Simulation summary

crystal, symmetry, system, experiment, functional, volume [Å³ per atom]
hexagonal LiIO3, -, at 2.5 GPa, LiIO3 (P63) at ambient pressure: volume 13.44 Å³/atom (diffraction), PBEsol, 12
Al2VHf3C2, P3m1, -, -, MACE-MPA-0 (machine-learned potential), 15